Calculated properties

orthorhombic Ag5PS4Cl2 in Amm2, No. 38 by revPBE => calculated band gap 1.5 eV [measured: optical gap = 2.71 eV (at room temperature, by diffuse reflectance)]
rhombohedral Y2NP in R-3m, No. 166 by DFT-PBEsol => calculated band gap 0.0 eV